Mg3SeS2 (space group Cc) was studied in HSE06, where its calculated band gap equals 4.1 eV.
wurtz-stannite CdAg2SiS4 was studied in DD-RSH-CAM with spin-orbit coupling, where its calculated band gap equals 2.8 eV. In experiments on it, the band gap is 2.56 eV (powder, diffuse reflectance).
Within HSE06, tungsten trioxide (WO3) (space group P21/c) is found to have a calculated band gap of 3.1 eV. As measured, WO3 (phase not stated) has a band gap of 2.7 eV (indirect, approximate).
PdCuAsSe2 (space group Cmc21) was studied in HSE06, where its calculated band gap equals 0.0 eV.
Within G0W0 with spin-orbit coupling, sodium indium sulfide (NaInS2) (space group R-3m) is found to have a calculated band gap of 3.3 eV. Experiment gives it a band gap of 2.3 eV.
Within r2SCAN+rVV10, barium gallium aluminum sulfide (BaGaAlS4) (space group Fddd) is found to have a calculated band gap of 3.4 eV.
In36TcTe17Se18 (space group P3m1) was studied in HSE06, where its calculated band gap equals 0.7 eV.
cesium rubidium yttrium chloride (Cs2RbYCl6) (space group Fm-3m) was studied in DD-r2SCANH with spin-orbit coupling, where its calculated band gap equals 8.5 eV.
Within HSE06, ordered BTe0.0625Se0.9375 (space group Cm) is found to have a calculated band gap of 2.7 eV.
CrSi23O48 (space group P1) was studied in r2SCAN, where its calculated band gap equals 2.2 eV.
Within an optimally tuned hybrid with spin-orbit coupling, rock-salt magnesium selenide (space group Fm-3m) is found to have a calculated band gap of 3.2 eV. When MgSe (zincblende, F-43m) is measured, the band gap is 4.0 eV.
Within HSE06, cubic lanthanum oxyfluoride (space group F-43m) is found to have a calculated band gap of 6.7 eV.
scandium gallium niobium oxide (ScGa7Nb8O32) (space group Cm) was studied in r2SCANh, where its calculated band gap equals 4.9 eV.
Within G0W0 with spin-orbit coupling, Mg5Te4Se (space group P3m1) is found to have a calculated band gap of 3.4 eV.
RbKSiS3 (space group C2/m) was studied in HSE06, where its calculated band gap equals 3.9 eV.
Within GW (G₀W₀@HSE06), BiSbTe3 (space group R3m) (start: HSE06) is found to have a calculated band gap of 0.7 eV.
Within HSE06, thallium(I) orthovanadate (Tl3VO4) (space group Imm2) is found to have a calculated band gap of 3.4 eV.
TiNb3O6 (space group R-3) was studied in HSE06, where its calculated band gap equals 1.4 eV.
Within HSE06, Fe3Si2O8 (space group P21/c) is found to have a calculated band gap of 1.4 eV.
Within r2SCAN, thorium zirconium germanide (Th2Zr3Ge4) (space group Pnma) is found to have a calculated band gap of 0.0 eV.
Within r2SCANh, ordered AgCd2AlTe0.125S3.875 (space group Cm) is found to have a calculated band gap of 2.2 eV.
Within HSE06, calcium azide (Ca(N3)2) (space group Fddd) is found to have a calculated band gap of 4.8 eV.
Within r2SCAN, neodymium indium silicide (Nd6InSi2) (space group Immm) (remark: 4f levels left out) is found to have a calculated band gap of 0.0 eV.
Within HSE06, silver palladium sulfide (AgPd3S4) (space group P42/m) is found to have a calculated band gap of 0.0 eV.
barium zirconium oxide (Ba3Zr2O7) (space group I4/mmm) was studied in DD-RSH-CAM with spin-orbit coupling, where its calculated band gap equals 5.9 eV.
Within HSE06, AgPbSbTe3 (space group P3m1) is found to have a calculated band gap of 0.5 eV.
Al32Ge15CS16 (space group P-4) was studied in r2SCANh, where its calculated band gap equals 1.8 eV.
ordered CuIn0.5Ga0.5Te2 (space group I-4) was studied in DD-r2SCANH with spin-orbit coupling, where its calculated band gap equals 0.9 eV. When CuIn0.5Ga0.5Te2 (alloy, I-42d) is measured, the band gap is 1.27 eV (film, optical absorption).
Within HSE06, 2H-tungsten diselenide is found to have a calculated band gap of 1.5 eV. In experiments on WSe2 (P63/mmc), the band gap is 1.3 eV (2H, time-resolved ARPES).
Within G0W0 with spin-orbit coupling, intermetallic LiCaBi (space group Pnma) is found to have a calculated band gap of 1.0 eV.
Within HSE06+D3, Rb2CdSnTe4 (space group I-42m) is found to have a calculated band gap of 1.5 eV.
terbium vanadate (TbVO4) (space group I41/amd) was studied in r2SCAN (remark: 4f levels left out), where its calculated band gap equals 3.3 eV.